Calculated properties

Task: estimate the MACE-MPA-0 (machine-learned potential) result for La3Co2NiSn3 (P-62m).
Answer: isotropic shear modulus μ (Hill approximation) 34.62 GPa, E_Hill 89.72 GPa, elastic stiffness constant C11 110.7 GPa, elastic stiffness constant C12 47.17 GPa, elastic stiffness constant C13 58.55 GPa and elastic stiffness constant C33 110.1 GPa

Q: What does DFT (r2SCAN) give for In4AlP4Sb (Imm2) (+3% biaxial strain in the (001) plane)?
A: The strong-absorption edge at α = 10 × 10⁴ cm⁻¹ is 2.081 eV, the reflectivity at 589 nm is 34.33 %, the refractive index at a wavelength of 589 nm is 3.761, the refractive index at a wavelength of 193 nm is 1.215 and the imaginary part of the refractive index at 193 nm is 2.439.

Task: estimate the LC-ωPBE result for hemusite (Cu6SnMoS8).
Answer: theoretical energy gap 6.47 eV

Q: What does OFR2 give for Bi4Sb3Se (Pm)?
A: The heat of formation is -0.04 eV atom⁻¹.

Q: What does HSE06+D3(BJ) give for S2As2O9 (P21/c) (at 0.5 GPa)?
A: The theoretical lowest direct band-gap energy E_dir is 6.104 eV and the orientationally averaged effective hole mass (harmonic average) is 2.128 mₑ.

Task: estimate the DFT (PBEsol) result for Lu6In2O (Fm-3m) (+2% biaxial strain in the (001) plane).
Answer: cell volume per atom 22.9 Å3/atom

Task: estimate the r²SCAN+D3(BJ) result for C10H2CuF12O4 (P-1) (remark: without LO-TO splitting).
Answer: maximum zone-center phonon frequency (no LO-TO splitting) 3272 cm⁻¹

Q: What does MACE-MPA-0 (machine-learned potential) give for Zr8Ag4Zn3Hg (Immm)?
A: The heat of formation is -0.12 eV atom⁻¹.

Q: What does PBEsol+SOC give for KNaMnH6 (F-43m)?
A: The net spin moment is 0.33 μB per atom.

Q: What does PET-OMat-S (machine-learned potential) give for InAg2Sb (P2_1/m)?
A: The B0 is 59 GPa.

Q: What does evGW0@r²SCAN give for C20H10N2 (P-1) (at 2 GPa)?
A: The theoretical energy gap is 2.24 eV.

Q: What does DFT (r2SCAN) give for VAu3 (I4/mmm) (remark: not the ground state)?
A: The ρ_calc is 15.73 g/cc, the mean nearest-neighbour (NN) spacing is 2.864 Å, the lattice parameter a is 4.134 Å, the unit-cell parameter c is 7.927 Å and the average of the 12 shortest interatomic distances from the Au site is 2.883 Å.

Task: estimate the PET-MAD-S 1.6 (machine-learned potential) result for Ba3Hg4Ge2 (C2/m).
Answer: lowest optical-branch frequency at the BZ center (negative for an imaginary mode) 27.22 cm⁻¹

Q: What does hybrid DFT (HSE06) give for MoTiSSe3 (Pm)?
A: The theoretical energy gap is 0.00 eV.

Q: What does PET-MAD-S 1.6 (machine-learned potential) give for RaP2O6 (P-31m) (on the lattice of RaAs2O6)?
A: The isotropic shear modulus μ (Hill approximation) is 57.85 GPa, the E_Hill is 137.6 GPa, the elastic stiffness constant C11 is 194.5 GPa, the elastic stiffness constant C12 is 32.64 GPa, the elastic stiffness constant C13 is 27.68 GPa and the elastic stiffness constant C33 is 118.6 GPa.

Task: estimate the vdW-DF-cx result for Ba3W2O9 (R-3m).
Answer: cell volume per atom 14.0 Å3/atom
In the lab, Ba3W2O9 (R-3c) shows a volume of 14.80 Å³/atom (diffraction).

Q: What does PET-OMat-S (machine-learned potential) give for Mn2Al5Ga (Pbam) (remark: not the ground state)?
A: The isotropic shear modulus μ (Hill approximation) is 50.17 GPa, the E_Hill is 129.6 GPa, the Poisson's ratio (Hill) is 0.292, the polycrystalline longitudinal sound velocity is 6.160 km s⁻¹, the polycrystalline transverse sound velocity is 3.341 km s⁻¹ and the elastic Debye temperature θD is 454.9 K.

Q: What does r²SCAN+rVV10+SOC give for Y2Cr2C3 (C2/m) (-1% biaxial strain in the (001) plane)?
A: The D(E) averaged from about 0.2 eV below to about 0.2 eV above EF is 0.606 states/eV per atom.

Task: estimate the DFT (r2SCAN) result for ScTaPt4Ga2 (P-6m2) (at 9 GPa).
Answer: lattice parameter a 4.192 Å, unit-cell parameter c 8.385 Å, ρ_calc 14.91 g/cc, mean nearest-neighbour (NN) spacing 2.584 Å, shortest Pt nearest-neighbour distance 2.495 Å and longest center-to-vertex distance in the Pt coordination polyhedron 2.881 Å

Task: estimate the hybrid DFT (HSE06) result for InGa3Al3As7 (R3m) (-1.5% biaxial strain in the (0001) plane).
Answer: out-of-plane strain normal to (0001) 0.730 %

Task: estimate the DFT (r2SCAN) result for Rh4AuIn3 (P4/mmm).
Answer: D(E) averaged from about 0.2 eV below to about 0.2 eV above EF 0.504 states/eV per atom

Task: estimate the MACE-MPA-0 (machine-learned potential) result for Ta2Co3Al3 (P4mm) (remark: without LO-TO splitting).
Answer: maximum zone-center phonon frequency (no LO-TO splitting) 346 cm⁻¹

Q: What does hybrid DFT (HSE06) give for CaMoS4 (I4_1/a)?
A: The ρ_calc is 3.002 g/cc, the mean nearest-neighbour (NN) spacing is 2.306 Å, the lattice parameter a is 6.167 Å, the unit-cell parameter c is 15.37 Å and the S-site bond distance averaged over the first neighbor shell is 2.179 Å.

Task: estimate the DFT (r2SCAN) result for LuNbN2 (P6_3/mmc).
Answer: theoretical lowest direct band-gap energy E_dir 0.350 eV